Calculations on Cs2H2S (I4/mmm, tetragonal) with DSH yield a calculated electronic band gap of 4.6 eV. With WC, we obtain for Li3RbCsI5 (Cm, monoclinic) a calculated electronic band gap of 3.9 eV. In the lab, Hf3N4 (I-43d) shows a band gap of 2.05 eV (soft X-ray absorption and emission spectroscopy). With mBJ, we obtain for cubic trihafnium tetranitride (I-43d, cubic) a calculated electronic band gap of 1.9 eV. Calculations on ordered AlSb0.4As0.6 (Cm, monoclinic) with DFT-HSE06 yield a calculated electronic band gap of 1.6 eV. Calculations on Pt2SrBaGe6 (Amm2, orthorhombic) (ε_[001] = -1%, uniaxial) with DFT-r2SCAN yield a calculated electronic band gap of 0.0 eV. With DFT-HSE06, we obtain for barium aluminum niobate (Ba2AlNbO6) (Fm-3m, cubic) a calculated electronic band gap of 4.6 eV. Calculations on FeSi-type cobalt monosilicide (ε_[110] = -1.2%, uniaxial) with HSE12s yield a calculated electronic band gap of 0.0 eV. Calculations on Zn2AuMg (I4/mmm, tetragonal) with BEEF-vdW yield a calculated electronic band gap of 0.0 eV. With PBEsol+SOC, we obtain for MgY2GeO6 (R-3) a calculated electronic band gap of 5.0 eV. Calculations on IrCrTa2 (P4/mmm, tetragonal) (-3.6% (001) biaxial strain, out-of-plane dimension fixed) with AM05 yield a calculated electronic band gap of 0.0 eV. Calculations on Sc3Sb2Se (P-3m1, trigonal) (cell parameters taken from Y3Sb2Se) with DFT-HSE06 yield a calculated electronic band gap of 0.0 eV. With DFT-r2SCAN, we obtain for RbNa2H3 (Immm) (on the lattice of CsNa2H3) a calculated electronic band gap of 3.3 eV. Calculations on In2Y2Se5S (Cm, monoclinic) (ε_[001] = -1.5%, uniaxial) with DD-RSH-CAM yield a calculated electronic band gap of 1.5 eV. With DFT-HSE06, we obtain for Cu2AgSbTe4 (I-42m, tetragonal) (remark: doubtful) a calculated electronic band gap of 0.4 eV. Calculations on Hg2Rb2TeSe (C2/m, monoclinic) with DSH+SOC yield a calculated electronic band gap of 3.1 eV. Calculations on LaLu2F3At6 (Cm) with rVV10 yield a calculated electronic band gap of 2.0 eV. Calculations on AlGaHf (Imma, orthorhombic) with HISS yield a calculated electronic band gap of 0.0 eV. Calculations on AlCd2AgTe4 (I-42m, tetragonal) ((001)-plane biaxial strain: +3%) with DFT-PBEsol yield a calculated electronic band gap of 0.7 eV. With DFT-r2SCAN, we obtain for cubic potassium hexahydridosilicate a calculated electronic band gap of 2.5 eV. Calculations on GaBi3Se6 (R3m, rhombohedral) (cell parameters taken from Bi3InSe6) with HSE06+D3(BJ) yield a calculated electronic band gap of 0.6 eV. With PBEsol+D3(BJ), we obtain for CuAu-ordered Ga0.5Al0.5N ([100], [001] shear strain component = +3.38%) a calculated electronic band gap of 2.9 eV. With optPBE-vdW, we obtain for ordered Hg0.6Zn0.4Se (R3m, rhombohedral) a calculated electronic band gap of 0.0 eV. With HSE06+D3, we obtain for carbon dioxide (CO2) (P42/mnm, tetragonal) a calculated electronic band gap of 8.3 eV. Experiment gives AgAlSe2 (I-42d) a band gap of 2.5 eV. Calculations on AgAlSe2 (R-3m) with DFT-HSE06 yield a calculated electronic band gap of 1.7 eV. In experiments on HfO2 (P21/c), the band gap is 5.7 eV (monoclinic). Calculations on monoclinic hafnium dioxide with rSCAN yield a calculated electronic band gap of 4.5 eV. With DFT-HSE06, we obtain for ZrPb2CGe2 (I-4m2) a calculated electronic band gap of 0.0 eV. In experiments on unstrained SiC (8H, P63mc), the band gap is 2.86 eV (indirect, exciton gap). With DFT-HSE06, we obtain for 8H-carborundum (P63mc, hexagonal) ((0001)-plane biaxial strain: +1%) a calculated electronic band gap of 2.6 eV. With DFT-HSE06, we obtain for Ti6PdPt (Pm-3) (+1.5% biaxial strain in the (110) plane) a calculated electronic band gap of 0.0 eV. With HSE12s, we obtain for GaAg2BTe2Se2 (C2, monoclinic) a calculated electronic band gap of 1.8 eV. Calculations on Ba2N2Te (C2/m) with HISS (remark: doubtful) yield a calculated electronic band gap of 0.2 eV. With DFT-r2SCAN, we obtain for Hf2AsTe2 (C2/m, monoclinic) a calculated electronic band gap of 0.0 eV. Calculations on Al2In2PAs3 (Fmm2, orthorhombic) with DFT-r2SCAN yield a calculated electronic band gap of 1.4 eV.